When ZnAl2SeS3 (Cm) is calculated with PBEsol (remark: without LO-TO splitting), the highest zone-center phonon frequency is 460 cm-1. We ran r²SCAN on Be3CdTe4 (P-43m) (remark: without LO-TO splitting) and found that its highest zone-center phonon frequency is 469 cm-1. When CdIn2S4 (I-42m) is calculated with r²SCAN, the density is 4.295 g/cm³, the mean distance to the nearest neighbour is 2.492 Å, the lattice constant a is 5.587 Å, the lattice constant c is 11.65 Å and the mean distance from the S site to its 3 nearest neighbours is 2.504 Å. Experimentally, CdIn2S4 (spinel, Fd-3m) has a density of 4.93 g/cm³. When rock salt ZrN is calculated with optPBE-vdW (remark: without LO-TO splitting), the highest zone-center phonon frequency is 476 cm-1. When ordered Ge0.25Si0.75O2 (Cmmm) is calculated with HSE06+BSE, the refractive index at 589 nm with excitons is 1.823. We ran r²SCAN on Ti2WNi (Fm-3m) and found that its lattice constant a is 6.146 Å, its density is 9.678 g/cm³, its mean distance to the nearest neighbour is 2.661 Å, its shortest distance from Ti to its first shell of neighbours is 2.661 Å and its longest distance from Ti to its first shell of neighbours is 2.661 Å. We ran r²SCAN on TaGe (Fm-3m) (remark: without LO-TO splitting) and found that its highest zone-center phonon frequency is 237 cm-1. When VGaFe2 (P4/mmm) is calculated with HSE06, the density of states within about 0.2 eV of the Fermi level is 0.038 states/eV per atom, the shear modulus (Hill average) is 169.4 GPa, the Young's modulus (Hill average) is 412.7 GPa, the elastic constant C11 is 456.3 GPa, the elastic constant C12 is 125.2 GPa and the elastic constant C13 is 144.0 GPa. When Sc2NiZn3 (R-3m) is calculated with PBEsol, the density of states within about 0.2 eV of the Fermi level is 0.724 states/eV per atom, the shear modulus (Hill average) is 54.23 GPa, the Young's modulus (Hill average) is 139.3 GPa, the elastic constant C11 is 173.6 GPa, the elastic constant C12 is 80.93 GPa and the elastic constant C13 is 67.07 GPa. We ran PET-OMAD-S (machine-learned potential) on V3Cr2W7 (Immm) (+2.4% biaxial strain parallel to (100)) and found that its volume is 15 Å³/atom. We ran PBEsol on SiSe2 (I-42d) (remark: without LO-TO splitting) and found that its highest zone-center phonon frequency is 443 cm-1. Experiment gives SiSe2 (bulk chain structure of edge-sharing tetrahedra, Ibam) a highest zone-centre phonon of 515 cm⁻¹ (Raman). We ran B3LYP on kesterite Cu2ZnSnSe4 (I-4) (+1% biaxial strain in the (100) plane, other dimensions held) and found that its theoretical band gap is 1.0 eV. Measurements on unstrained Cu2ZnSnSe4 (kesterite, I-4) find a band gap of 1.0 eV (approximate value). We ran LDA on CoCuSn4 (P4/mmm) and found that its volume is 20 Å³/atom. When AlGa3C2O2 (Fmm2) is calculated with SevenNet-l3i5 (machine-learned potential), the volume is 12 Å³/atom. We ran HSE06 on CaGeF6 (R-3m) and found that its theoretical band gap is 8.2 eV. We ran HSE06 on Zr8AgAuIn2 (C2/m) (+3% biaxial (001) strain at constant perpendicular cell length) and found that its theoretical band gap is 0.0 eV. When fluorite-type AuAl2 (-1.5% biaxial strain parallel to (111)) is calculated with optB86b-vdW, the volume is 18 Å³/atom. When unstrained AuAl2 (Fm-3m) is measured, the volume is 18.00 Å³/atom (diffraction). When Ru2PtAl3 (Cmmm) (under 4.5 GPa pressure) is calculated with r²SCAN, the longest distance from Al to its first shell of neighbours is 3.042 Å and the change in volume is -1.943 %. We ran PBEsol on AuZn3 (P63/mmc) and found that its formation energy is -0.2 eV/atom. As measured, AuZn3 (Pm-3n) has a formation enthalpy of -93.8 kJ/mol (298 K). We ran PBEsol on Be2Cd2SeTe3 (Amm2) and found that its volume is 26 Å³/atom. We ran PET-OMat-S (machine-learned potential) on IrRh3 (Cmmm) and found that its volume is 14 Å³/atom. When Sb3As (R-3m) is calculated with HSE06 (remark: without LO-TO splitting), the highest zone-center phonon frequency is 196 cm-1. We ran HSE06 on wurtzite-stannite Cu2ZnSiS4 (+1.5% biaxial (001) strain at constant perpendicular cell length) and found that its theoretical smallest direct gap is 2.546 eV. Measurements on unstrained Cu2ZnSiS4 (wurtz-stannite, Pmn21) find a smallest direct gap of 3.32 eV (300 K). When Cu4Sn (I4/m) is calculated with r²SCAN, the density of states within about 0.4 eV of the Fermi level is 0.248 states/eV per atom and the highest zone-centre vibration of the computed cell is 205.8 cm⁻¹. We ran PBEsol on W2MoC3 (Cm) and found that its formation energy is -0.2 eV/atom. We ran r²SCAN on Ca2LaTaO6 (R-3) (+0.8% biaxial strain parallel to (0001)) and found that its strain normal to the (0001) plane is -0.575 %. When Zr2SiGeO8 (I-4m2) is calculated with r²SCAN, the lattice constant a is 6.673 Å, the lattice constant c is 6.128 Å, the density is 5.003 g/cm³, the mean distance to the nearest neighbour is 1.758 Å, the shortest distance from Zr to its first shell of neighbours is 2.105 Å and the longest distance from Zr to its first shell of neighbours is 2.326 Å. When VWTiRu (F-43m) is calculated with r²SCAN (remark: without LO-TO splitting), the highest zone-center phonon frequency is 304 cm-1. We ran HSE06 on Cu2MnSbS4 (I-42m) and found that its theoretical band gap is 0.0 eV. When PtPdCu6 (P4/mmm) (fixed PtNiCu6 cell) is calculated with LDA, the density of states within about 0.2 eV of the Fermi level is 0.389 states/eV per atom. We ran HSE06 on antiperovskite La3AlC and found that its volume is 29 Å³/atom. We ran PBEsol on KLi3TiS4 (P-43m) and found that its hole mass (harmonic mean over directions) is 2.064 m_e, its elastic constant C11 is 44.03 GPa, its elastic constant C12 is 14.89 GPa and its elastic constant C44 is 0.23 GPa.